compound, space group, system, functional, remark, result, experimental value
PbSnSSe, Cm, "(010) surface, 4.2 Å film", HISS, -, calculated min. direct gap 2.147 eV, -
L12 TiPt3, Pm-3m, "Au substituting for Ti, 11.1% Au", LDA, -, density of states within about 0.4 eV of the Fermi energy 0.474 states/eV per atom, -
InAlPSb, No. 160, "(11-20) surface, 6.3 Å thick film", LDA, -, ionization energy 5.15 eV, -
L12 Pt3Ag, -, "lead substituting for silver, 1 of 8 replaced", MGGAC, -, density of states within about 0.4 eV of the Fermi energy 0.788 states/eV per atom, -
BaBrI, P-62m, -, PET-OMat-S+D3(BJ) (machine-learned potential), -, isotropic shear modulus μ (Hill approximation) 13.56 GPa; Young's modulus E in the Hill approximation 34.99 GPa; elastic constant C11 44.43 GPa; elastic constant C12 18.26 GPa; elastic constant C13 21.16 GPa; elastic constant C33 39.40 GPa, -
Cd2MnNbO6, No. 5, -, r2SCAN, not the ground state; doubtful, orientationally averaged effective hole mass (harmonic average) 1.338 m_0, -
Cd3SSeTe, No. 44, "(100) surface, 6.5 Å thick film", r2SCAN, -, ionization energy 5.58 eV, -
Co2P2O7, C2/m, "(110) surface, 5.0 Å film", HSE12, doubtful: it includes the strain energy of another functional's geometry, surface energy γ 0.51 J/m2, -
Cs2SrMnBr6, No. 164, "(10-10) surface, 6.7 Å thick film", HSE06, -, ionization energy 6.14 eV, -
Ag5Cu2, C2/m, "(100) surface, 14.2 Å film", PBEsol, -, calculated energy gap 0.00 eV, -
InAl2NP2, No. 119, "neutral nitrogen vacancy, supercell of 30 atoms", PBEsol, doubtful, cell spin magnetic moment 0.237 μB; largest local spin magnetic moment μ_spin 0.012 μB, -
Sc3NiAu2, P-3m1, "(10-10) surface, 12.1 Å film", HSEsol, -, calculated energy gap 0.00 eV, -
Y6ScAlN8, No. 166, "neutral yttrium vacancy (site 1 of 3), supercell of 48 atoms", HSE06, "doubtful: the moment doesn't fit the electron count, so bands are partly filled on this k-mesh", calculated largest eigenvalue gap in the neighborhood of the Fermi level 1.261 eV; calculated occupied-unoccupied gap 0.000 eV; cell spin magnetic moment 2.5 μB; largest local spin magnetic moment μ_spin 0.456 μB, -
YCuAs2, No. 139, "(100) surface, 9.6 Å thick film", PBEsol, -, calculated energy gap 0.00 eV, -
Sb2SeTe2, P2/m, -, rVV10, without LO-TO splitting, highest optical phonon frequency at Γ 167 cm-1, "Sb2SeTe2 (rhombohedral tetradymite-type, R-3m): highest zone-centre phonon = 168 cm⁻¹ (300 K, polarised micro-Raman)"
Ni2As, No. 225, "(111) surface, 12.5 Å thick film", HSE06, doubtful: it includes the strain energy of another functional's geometry, surface energy γ 0.85 J/m2, -
Pd2CuAl, No. 139, "(100) surface, 8.0 Å thick film", HSE06, doubtful, density of states within about 0.2 eV of the Fermi energy 0.297 states/eV per atom, -
SnGeSe3, No. 14, "atomically thin sheet, 1 ML", r2SCAN+rVV10, -, E_vac − E_CBM 3.84 eV, -
La2WN4, No. 70, "(010) surface, 5.3 Å thick film", PBEsol, -, ionization energy 4.71 eV, -
ScPd14Zn, No. 123, "neutral palladium vacancy (site 3 of 5), supercell of 32 atoms", r2SCAN, -, average outward displacement of the defect's nearest neighbors -0.033 Å; maximum atomic displacement in the host lattice 0.041 Å, -
Hf4C3, No. 166, "(11-20) surface, 4.9 Å thick film", LDA, -, density of states within about 0.2 eV of the Fermi energy 0.637 states/eV per atom, -
Ca2Sc2Sb2P, No. 139, "neutral phosphorus on the antimony site, supercell of 35 atoms", MS-PBEl, -, density of states within about 0.4 eV of the Fermi energy 0.577 states/eV per atom, -
Mo3S3Se2Te, No. 156, "neutral sulfur vacancy (site 2 of 3), supercell of 36 atoms", r2SCAN+D3(BJ), -, average outward displacement of the defect's nearest neighbors -0.005 Å; maximum atomic displacement in the host lattice 0.077 Å, -
Ga2NP, Pmc21, "(110) surface, 15.2 Å film", v2-sregTM, -, calculated energy gap 1.12 eV, -
BaHAt, No. 129, "(100) surface, 11.8 Å thick film", mBEEF, doubtful: it includes the strain energy of another functional's geometry, surface energy γ 0.30 J/m2, -
K2Te3, No. 62, "sodium substituting for potassium, 1 of 24 replaced", PET-OMAD-S (machine-learned potential), doubtful: it relaxed to a cell whose proportions differ from the given one's by over 8%, energy of substitution 0.50 eV, -
Cr3Ni3C2N2, No. 8, -, AM05, -, density of states within about 0.4 eV of the Fermi energy 0.779 states/eV per atom; largest local spin magnetic moment μ_spin 0.042 μB, -
EuZnSbF, -, "(100) film, about 8 Å thick, with As for the outermost Sb", HSE06, -, net spin moment 1.75 Bohr magnetons per atom, -
Hf4ZrS8Te2, -, "phosphorus substituting for sulfur (site 2 of 4) in a sheet, 1 of 24 replaced", WC, doubtful: it includes the strain energy of another functional's geometry, energy of substitution 1.81 eV, -
Ir2Si, No. 225, "(311) surface, 11.8 Å thick film", HSEsol, doubtful: it includes the strain energy of another functional's geometry, surface energy γ 2.76 J/m2, -
Pd3AuSn, No. 15, -, HSE06, doubtful: it includes the strain energy of another functional's geometry, formation energy per atom -0.50 eV/atom, -
TiCoAl, P63/mmc, -, SevenNet-l3i5 (machine-learned potential), -, bulk modulus K 170 GPa, -